First-principles data

When L12 triiron aluminide is calculated with WC, the volume per atom is 11.7 Å³ per atom. When a 2D slab of Ga1 In1 S1 Te2 (using the InSbSTe2 cell parameters) is calculated with PBE, the DOS near EF (about ±0.2 eV) is 0.412 states/eV per atom. When Mo3 Se6 Te2 W1 (space group P3m1) (-2% [1-100] uniaxial strain) is calculated with rev-vdW-DF2, the harmonic mean of the directional hole effective masses is 1.405 m0, the energy difference ΔE with respect to the unstrained lattice is 4.544 meV/atom and the applied uniaxial stress (σ > 0 for tension) is -3.314 GPa. Measurements on unstrained TiC (Fm-3m) find a volume of 10.13 Å³/atom (diffraction). We ran PET-OMat-S (machine-learned potential) on TiC (space group P63/mmc) (-1% biaxial strain in the (10-10) plane) and found that its volume per atom is 12.1 Å³ per atom. We ran PET-OMat-S (machine-learned potential) on Cl1 Co2 N1 (space group P3m1) and found that its lowest optical phonon frequency at Γ (imaginary shown as negative) is 85.76 cm^-1. We ran PBEsol on Al4P2AsSb (space group Cm) (on the lattice of Ga4P2AsSb) and found that its ⟨dNN⟩ is 2.407 angstrom and its mean distance between the aluminum site and the 4 closest atoms is 2.456 angstrom. When alpha-lithium aluminate is calculated with PBE (remark: without LO-TO splitting), the highest optical phonon frequency at Γ is 704 cm^-1. We ran MACE-MPA-0 (machine-learned potential) on cubic double perovskite ScPb2SbO6 (remark: without LO-TO splitting) and found that its highest optical phonon frequency at Γ is 747 cm^-1. When Au2 Cu1 Sn3 (space group C2/m) (-1.2% (100) biaxial strain) is calculated with r2SCAN, the longest center-to-vertex distance in the Au coordination polyhedron is 2.904 angstrom and the lattice strain perpendicular to the (100) planes is 1.212 %. We ran PBEsol on Hg4 S1 Se3 (space group Pm) and found that its formation energy is -0.19 eV atom⁻¹. Experimentally, Ge (Fd-3m) has a bulk modulus of 77 GPa (298 K). When 4H-germanium is calculated with GFN1-xTB (tight binding), the bulk modulus is 70 GPa. Experimentally, V3S4 (P63/m) has a = 9.104, c = 3.297 Å (170 K, diffraction). We ran r2SCAN on V3S4 (space group P63/m) and found that its unit-cell edge length a is 9.074 angstrom, its unit cell dimension c is 3.244 angstrom, its calculated density is 4.034 g/cm^3, its ⟨dNN⟩ is 2.334 angstrom, its shortest S–neighbor distance in the first coordination shell is 2.316 angstrom and its longest center-to-vertex distance in the S coordination polyhedron is 2.525 angstrom. When Cu1 La1 O4 Sr1 (space group Cmmm) is calculated with rSCAN (remark: doubtful: it includes the strain energy of another functional's geometry), the formation energy is -2.52 eV atom⁻¹. We ran PBEsol on Ag1 Ru1 (space group Ama2) and found that its calculated density is 11.48 g/cm^3, its ⟨dNN⟩ is 2.610 angstrom, its unit-cell edge length a is 4.348 angstrom, its length of lattice vector b is 9.433 angstrom and its unit cell dimension c is 5.895 angstrom. When O10 Ta3 V1 (space group Amm2) (under +4.5% shear between [001] and [100]) is calculated with r2SCAN (remark: doubtful), the harmonic mean of the directional hole effective masses is 4.092 m0. When unstrained HfN (Fm-3m) is measured, the volume is 11.53 Å³/atom (diffraction). We ran PBE on HfN (space group F-43m) (-2.4% biaxial strain in the (001) plane) and found that its volume per atom is 14.3 Å³ per atom. When Cu2InAlO4 (space group P-3m1) is calculated with PBE, the unit-cell edge length a is 3.104 angstrom, the unit cell dimension c is 11.65 angstrom, the calculated density is 5.689 g/cm^3 and the ⟨dNN⟩ is 1.917 angstrom. We ran PBE+D3(BJ) on Nb1 S8 Sn2 W1 (space group Cm) (+2% [100] uniaxial strain) and found that its volume per atom is 20.7 Å³ per atom. We ran PBE on Fe3 Se3 Tl1 (space group P63/m) (using the Fe3TlTe3 cell parameters) and found that its DOS near EF (about ±0.4 eV) is 0.600 states/eV per atom, its spin polarisation near the Fermi level is 33.88 % and its highest spin moment of any atom is 2.069 Bohr magnetons. When Y2ScInN4 (space group Cm) (-0.75% uniaxial strain along [100]) is calculated with PBE, the unit-cell edge length a is 11.06 angstrom, the length of lattice vector b is 3.383 angstrom, the unit cell dimension c is 5.850 angstrom, the calculated density is 6.046 g/cm^3, the ⟨dNN⟩ is 2.318 angstrom and the shortest Sc–neighbor distance in the first coordination shell is 2.243 angstrom. We ran SevenNet-0 (machine-learned potential) on Bi2 Ni3 Sn2 (space group Cm) and found that its lowest optical phonon frequency at Γ (imaginary shown as negative) is 58.91 cm^-1. When Al1 In1 O3 (space group R32) is calculated with r2SCAN (remark: doubtful: it includes the strain energy of another functional's geometry), the formation energy is -2.52 eV atom⁻¹. When Ge3Si (space group R3m) (-1% biaxial strain in the (10-10) plane) is calculated with PBE, the volume per atom is 22.7 Å³ per atom. As measured, ZnGeN2 (Pna21) has a volume of 11.40 Å³/atom (diffraction). We ran PET-OMAD-S (machine-learned potential) on ZnGeN2 (space group R3m) and found that its volume per atom is 11.5 Å³ per atom. We ran rev-vdW-DF2 on Ge2BiSbTe5 (space group R3m) and found that its unit-cell edge length a is 4.260 angstrom, its unit cell dimension c is 53.74 angstrom, its calculated density is 6.570 g/cm^3 and its ⟨dNN⟩ is 2.965 angstrom. We ran PBE+D3(BJ) on Re1 S4 Sn1 (space group P-6m2) (remark: without LO-TO splitting) and found that its highest optical phonon frequency at Γ is 397 cm^-1. We ran AM05 on C1 N3 Ti4 (space group Cmmm) (+1% (100) biaxial strain) and found that its volume per atom is 9.6 Å³ per atom. We ran r2SCAN on In3 N8 Sc5 (space group P3m1) (using the In3Ga5N8 cell parameters) and found that its effective mass of electrons is 0.34 m0. We ran PBE on C1 Mo1 N1 Nb1 (space group P3m1) and found that its calculated density is 8.355 g/cm^3, its ⟨dNN⟩ is 2.195 angstrom, its unit-cell edge length a is 2.936 angstrom, its unit cell dimension c is 5.721 angstrom and its mean distance between the molybdenum site and the 6 closest atoms is 2.179 angstrom. When WMo3N4 (space group P-3m1) is calculated with PBE, the DOS near EF (about ±0.4 eV) is 0.396 states/eV per atom. We ran PBEsol on CaWO3 (space group Pm-3m) and found that its DOS near EF (about ±0.2 eV) is 0.320 states/eV per atom. We ran PBEsol+D3(BJ) on bismuth oxyselenide (space group I4/mmm) (-2.4% [001] uniaxial strain) and found that its energy difference ΔE with respect to the unstrained lattice is 3.858 meV/atom and its applied uniaxial stress (σ > 0 for tension) is -2.866 GPa.